First-principles data

formula; symmetry; system; theory; remark; result; measured
SnI2F2; I4/mmm; -; HSE06; -; calculated band-gap energy 1.35 eV; -
PbRbF3; Pnma; -; r2SCAN; -; "density ρ 6.06 g cm⁻³; E_hull (compound itself excluded from the hull) 20 meV/atom; cohesive energy of the solid 3.92 eV/atom"; -
VCdF4; P21/c; start: HSE06; DFT (HSE06); -; HSE06 band gap before the G0W0 quasiparticle correction 1.47 eV; -
PSCl3; P63mc; -; r²SCAN+D4; -; calculated Eg (direct) 3.53 eV; -
Cs2MgCo2Se4; P42/nnm; -; r²SCAN+rVV10; -; average volume per atom 27.5 Å³ per atom; -
NiFr3Cl5; Cmcm; -; r²SCAN+U; -; formation energy -1.81 eV/atom; -
TiK2F6; P-3m1; -; HSE06; -; net magnetization 0.00 μB per atom; -
Ba2LuNbO6; Fm-3m; -; r2SCAN; -; "energy released on CO2 uptake 1.60 eV per molecule; CO2 mass uptake (step 1) 13.8 %"; -
LuLaO2F2; C2/c; -; HSE06; -; "calculated Eg (direct) 6.26 eV; density ρ 7.03 g cm⁻³; E_hull (compound itself excluded from the hull) 18 meV/atom"; -
Ni2FeSi2; P-3m1; -; r2SCAN; -; average volume per atom 12.1 Å³ per atom; -
cubic K2GeF6; -; -; PBE0; -; average volume per atom 16.1 Å³ per atom; K2GeF6 (P-3m1): volume = 14.13 Å³/atom (diffraction)
Mn2Mg3LiH12; R-3m; -; r2SCAN; the magnetic order is undecided; "maximum local magnetic moment 1.27 Bohr magnetons; magnetisation μ0M 0.17 T; abs((N_↑ − N_↓)/(N_↑ + N_↓)) at EF 100 %; magnetic energy difference ΔE = E_other − EFM (lowest-energy other order) -2.1 meV per magnetic atom"; -
SnTiMn2; Fm-3m; -; r2SCAN; -; "maximum local magnetic moment 3.47 Bohr magnetons; magnetisation μ0M 0.92 T; abs((N_↑ − N_↓)/(N_↑ + N_↓)) at EF 37 %"; -
AgFeCrF7; Cc; -; r²SCAN+U; -; "density ρ 4.52 g cm⁻³; E_hull (compound itself excluded from the hull) 12 meV/atom"; -
CaNa6SeS3; P63mc; -; r2SCAN; -; net magnetization 0.00 μB per atom; -
KTcO(AsO4); C2/c; -; r2SCAN; -; average volume per atom 13.3 Å³ per atom; -